First-principles data

Nb2Co3Ni3 (C222) was studied in HSE06, where its mean atomic volume equals 13 Å³ per atom.
LiCaCO3F (P-6m2) was studied in PBEsol, where its mean atomic volume equals 13 Å³ per atom.
Within PET-OMAD-S (machine-learned potential), δ′-NbN (P63/mmc) (at 10 GPa) is found to have a mean atomic volume of 10 Å³ per atom. Experiment gives NbN (P63/mmc) at ambient pressure a volume of 10.55 Å³/atom (diffraction).
ReNi5 (P-62m) was studied in OFR2, where its mean atomic volume equals 11 Å³ per atom.